DFT results

At the hybrid DFT (HSE06) level, monoclinic ClLi<sub>7</sub>N<sub>2</sub> (space group C2/m) shows a calculated least direct gap of 2.24 eV.
According to r2SCAN+rVV10, tetragonal Cs<sub>2</sub>O (space group P4<sub>2</sub>/mnm) has a calculated least direct gap of 0.73 eV. As measured, Cs2O (R-3m) has a smallest direct gap of 2.2 eV (powder, 4.2 K, optical absorption).
According to hybrid DFT (HSE06), tetragonal GaN<sub>4</sub>PZn<sub>2</sub> (space group I-4) has a calculated least direct gap of 4.46 eV.
According to hybrid DFT (HSE06), monoclinic AuCsS<sub>2</sub>Te (space group C2/c) has a calculated least direct gap of 2.45 eV.
At the hybrid DFT (HSE06) level, orthorhombic I<sub>3</sub>SrTl (space group Pnma) shows a calculated least direct gap of 4.19 eV.
According to hybrid DFT (HSE06), orthorhombic BiScSe<sub>3</sub> (space group Pnma) has a calculated least direct gap of 1.78 eV.
At the hybrid DFT (HSE06) level, orthorhombic CdNa<sub>2</sub>S<sub>2</sub> (space group Ibam) shows a calculated least direct gap of 2.74 eV.
At the hybrid DFT (HSE06) level, tetragonal LiRbS (space group P4/nmm) shows a calculated least direct gap of 4.02 eV.
According to r2SCAN+U+rVV10, Be2MnO3 (space group Pbca) has a calculated least direct gap of 3.50 eV.
At the hybrid DFT (HSE06) level, orthorhombic I<sub>2</sub>Mg<sub>3</sub>Se<sub>4</sub>Si (space group Pnma) shows a calculated least direct gap of 3.20 eV.
At the hybrid DFT (HSE06) level, orthorhombic AgIO<sub>3</sub> (space group Pnma) shows a calculated least direct gap of 3.55 eV. As measured, AgIO3 (Pca21) has a band gap of 3.4 eV (approximate value).
According to hybrid DFT (HSE06), BaNiP2 (space group Pmma) has a calculated least direct gap of 1.27 eV.
At the hybrid DFT (HSE06) level, monoclinic HfLuNO<sub>2</sub> (space group P2<sub>1</sub>/m) shows a calculated least direct gap of 4.58 eV and a density of 10.46 g/cm³.
At the hybrid DFT (HSE06) level, cubic Cs<sub>2</sub>F<sub>6</sub>NaSb (space group Fm-3m) shows a calculated least direct gap of 5.71 eV.
At the hybrid DFT (HSE06) level, orthorhombic AgBaCuO<sub>4</sub> (space group Amm2) shows a calculated least direct gap of 2.80 eV.
According to hybrid DFT (HSE06), tetragonal AsCo<sub>2</sub>Hf<sub>2</sub>Sb (space group I-42d) has a calculated least direct gap of 1.59 eV.